Simulation summary

Compound; Symmetry; Theory; Remark; Result; experimental value
low cristobalite (SiO2); -; DFT-PBEsol; -; elastic constant C44 70.58 GPa; C44 67.2 GPa (single crystal, Brillouin scattering)
InAl2Sb3; P3m1; SevenNet-l3i5 (machine-learned potential); -; elastic constant C44 13.03 GPa; -
Ca3ZnO4; #187; MACE-MPA-0 (machine-learned potential); -; "elastic constant C44 57.97 GPa; Poisson's ratio (Hill average) 0.344"; -
RbCsMg2F6; P4/mmm; PET-MAD-S 1.6 (machine-learned potential); -; "elastic constant C44 52.13 GPa; Poisson's ratio (Hill average) 0.248; longitudinal speed of sound in a polycrystal 5.451 km/s; transverse speed of sound in a polycrystal 3.154 km/s; elastic Debye temperature 431.7 K"; -
YHg; #221; DFT-PBE; -; "elastic constant C44 35.33 GPa; Poisson's ratio (Hill average) 0.324; longitudinal speed of sound in a polycrystal 3.286 km/s; transverse speed of sound in a polycrystal 1.676 km/s; elastic Debye temperature 188.9 K"; -
Ta2VN3; #174; DFT (LDA); -; elastic constant C44 187.2 GPa; -
ordered HgS0.25Se0.25Te0.5; #156; Stillinger-Weber (force field); -; "elastic constant C44 15.24 GPa; Poisson's ratio (Hill average) 0.350; longitudinal speed of sound in a polycrystal 2.946 km/s; transverse speed of sound in a polycrystal 1.416 km/s; elastic Debye temperature 152.6 K"; -
ordered InGa0.5Al0.5S3; #146; SevenNet-l3i5 (machine-learned potential); -; "elastic constant C44 16.45 GPa; Poisson's ratio (Hill average) 0.361; longitudinal speed of sound in a polycrystal 5.213 km/s; transverse speed of sound in a polycrystal 2.430 km/s; elastic Debye temperature 297.6 K"; -
SnSi5C6; #156; PET-MAD-S 1.6 (machine-learned potential); -; elastic constant C44 125.7 GPa; -
SnCSi6; R3m; PET-OMat-S (machine-learned potential); -; "elastic constant C44 47.18 GPa; Poisson's ratio (Hill average) 0.261; Vickers hardness (empirical estimate) 7.734 GPa; longitudinal speed of sound in a polycrystal 6.966 km/s; transverse speed of sound in a polycrystal 3.959 km/s; elastic Debye temperature 491.0 K"; -
ordered Si1.5Ge0.5C; #156; PET-MAD-S 1.6 (machine-learned potential); -; elastic constant C44 79.24 GPa; -
Ni6MgAlC2; #123; MACE-MPA-0 (machine-learned potential); -; elastic constant C44 35.70 GPa; -
ordered Cd0.5Hg0.5Se0.5Te0.5; #119; Stillinger-Weber (force field); -; "elastic constant C44 23.17 GPa; Poisson's ratio (Hill average) 0.315; longitudinal speed of sound in a polycrystal 3.225 km/s; transverse speed of sound in a polycrystal 1.676 km/s; elastic Debye temperature 178.2 K"; -
rock-salt ZrN; Fm-3m; PW91; -; elastic constant C44 120.7 GPa; C44 138 GPa (295 K, neutron scattering)
ordered W0.5Mo0.5O2; #113; PET-MAD-S 1.6 (machine-learned potential); -; "elastic constant C44 125.5 GPa; Poisson's ratio (Hill average) 0.279"; -
Li2NbAsO6; #146; SevenNet-l3i5 (machine-learned potential); -; "elastic constant C44 15.67 GPa; Poisson's ratio (Hill average) 0.314; longitudinal speed of sound in a polycrystal 5.405 km/s; transverse speed of sound in a polycrystal 2.814 km/s; elastic Debye temperature 424.2 K"; -
GeSSe; #156; DFT (LDA); -; elastic constant C44 11.47 GPa; -
Sr2ZrRuO6; P4/mmm; MACE-MPA-0 (machine-learned potential); not the ground state; elastic constant C44 60.93 GPa; -
wurtzite InSb; #186; WC; doubtful; "elastic constant C44 15.60 GPa; Poisson's ratio (Hill average) 0.316; Vickers hardness (empirical estimate) 2.728 GPa; longitudinal speed of sound in a polycrystal 3.471 km/s; transverse speed of sound in a polycrystal 1.799 km/s; elastic Debye temperature 182.9 K"; InSb (F-43m): Poisson's ratio 0.298 (isotropic average of measured elastic constants), Knoop hardness 2.16 GPa, longitudinal speed of sound 3.7 km/s, transverse speed of sound 1.91 km/s (293 K), Debye temperature 202 K
InAsO4; #152; MACE-MPA-0 (machine-learned potential); -; "elastic constant C44 14.83 GPa; Poisson's ratio (Hill average) 0.234; longitudinal speed of sound in a polycrystal 2.996 km/s; transverse speed of sound in a polycrystal 1.766 km/s; elastic Debye temperature 225.1 K"; -
β-AgI; #186; MACE-MPA-0+D3(BJ) (machine-learned potential); -; "elastic constant C44 3.39 GPa; Poisson's ratio (Hill average) 0.434; longitudinal speed of sound in a polycrystal 2.509 km/s; transverse speed of sound in a polycrystal 0.859 km/s; elastic Debye temperature 89.33 K"; "C44 3.73 GPa (295 K), Poisson's ratio 0.413 (wurtzite, 298 K, Hill average of measured single-crystal constants, ultrasonic pulse), Debye temperature 116 K (β, single crystal); AgI (B3, F-43m): transverse speed of sound 0.86 km/s (polycrystal); AgI (phase not stated): longitudinal speed of sound 2.29 km/s (298 K)"
Mn; #225; PBE+rVV10L; doubtful; "elastic constant C44 174.6 GPa; Poisson's ratio (Hill average) 0.308; longitudinal speed of sound in a polycrystal 7.332 km/s; transverse speed of sound in a polycrystal 3.865 km/s; elastic Debye temperature 585.8 K"; "Mn (A12, I-43m): transverse speed of sound 3280 m/s; Mn (phase not stated): Debye temperature 410 K (calorimetric, low temperature); Mn (α, I-43m): longitudinal speed of sound 5560 m/s (293 K); Mn (α, complex cubic, I-43m): Poisson's ratio 0.24"
ordered HgS0.2Se0.4Te0.4; #160; PET-OMAD-S (machine-learned potential); -; "elastic constant C44 10.75 GPa; Poisson's ratio (Hill average) 0.375; longitudinal speed of sound in a polycrystal 2.791 km/s; transverse speed of sound in a polycrystal 1.247 km/s; elastic Debye temperature 134.3 K"; -
CuPt-ordered InP0.5As0.5; #160; DFT-PBE; -; "elastic constant C44 24.33 GPa; Poisson's ratio (Hill average) 0.281; Vickers hardness (empirical estimate) 4.128 GPa; longitudinal speed of sound in a polycrystal 4.268 km/s; transverse speed of sound in a polycrystal 2.355 km/s; elastic Debye temperature 256.5 K"; -